Simulation summary

Task: estimate the DFT-r2SCAN result for MgZnBe2Te4 (#82).
Answer: calculated smallest direct band-gap energy E_g,dir 2.53 eV

Task: estimate the DFT-HSE06 result for bismuth niobate (#13).
Answer: calculated smallest direct band-gap energy E_g,dir 3.32 eV
As measured, BiNbO4 (P-1) has an optical gap of 3.36 eV (at an unstated temperature, by diffuse reflectance, on a polycrystal).

Task: estimate the DFT-HSE06 result for Hf3Ni3Sb4 (#220).
Answer: calculated smallest direct band-gap energy E_g,dir 0.99 eV and calculated E_g (with SOC) 0.71 eV

Task: estimate the DFT-HSE06 result for Ba2Te7O16 (#1).
Answer: calculated smallest direct band-gap energy E_g,dir 3.38 eV and mass density 4.85 g/cm³

Task: estimate the r2SCAN+U result for Ni5Ge4O13 (C2).
Answer: calculated smallest direct band-gap energy E_g,dir 2.88 eV

Task: estimate the HSEsol result for Ga3AlP4 (#31).
Answer: calculated smallest direct band-gap energy E_g,dir 2.17 eV, calculated E_g (with SOC) 2.04 eV, mass density 3.73 g/cm³ and signed distance to the hull of all other phases (positive above) 10 meV/atom

Task: estimate the DFT-HSE06 result for silver bismuth sulfide (#62).
Answer: calculated smallest direct band-gap energy E_g,dir 2.10 eV and calculated E_g (with SOC) 1.55 eV
Measurements on AgBiS2 (phase not stated) find a band gap of 0.9 eV (reflectivity).

Task: estimate the DFT-HSE06 result for LuAgS2 (I41md).
Answer: calculated smallest direct band-gap energy E_g,dir 3.30 eV and calculated E_g (with SOC) 1.90 eV

Q: What does r2SCANh give for lithium barium hydride (#221)?
A: The calculated smallest direct band-gap energy E_g,dir is 3.77 eV, the mass density is 3.84 g/cm³ and the signed distance to the hull of all other phases (positive above) is -58 meV/atom.
Experimentally, it has a density of 3.756 g/cm³ (perovskite, X-ray powder diffraction).

Task: estimate the PBE0 result for lanthanum scandate (#161).
Answer: calculated smallest direct band-gap energy E_g,dir 6.72 eV, calculated E_g (with SOC) 6.70 eV, mass density 5.78 g/cm³ and signed distance to the hull of all other phases (positive above) 23 meV/atom
In the lab, LaScO3 (Pnma) shows a band gap of 6.0 eV (onset of optical conductivity). In the lab, LaScO3 (perovskite, Pnma) shows a density of 5.786 g/cm³ (from unit-cell volume).

Q: What does DFT-HSE06 give for ZnGa3ON3 (#156)?
A: The calculated smallest direct band-gap energy E_g,dir is 2.67 eV and the calculated E_g (with SOC) is 2.66 eV.

Q: What does r2SCAN+U give for MgVO2 (#141)?
A: The calculated smallest direct band-gap energy E_g,dir is 2.97 eV.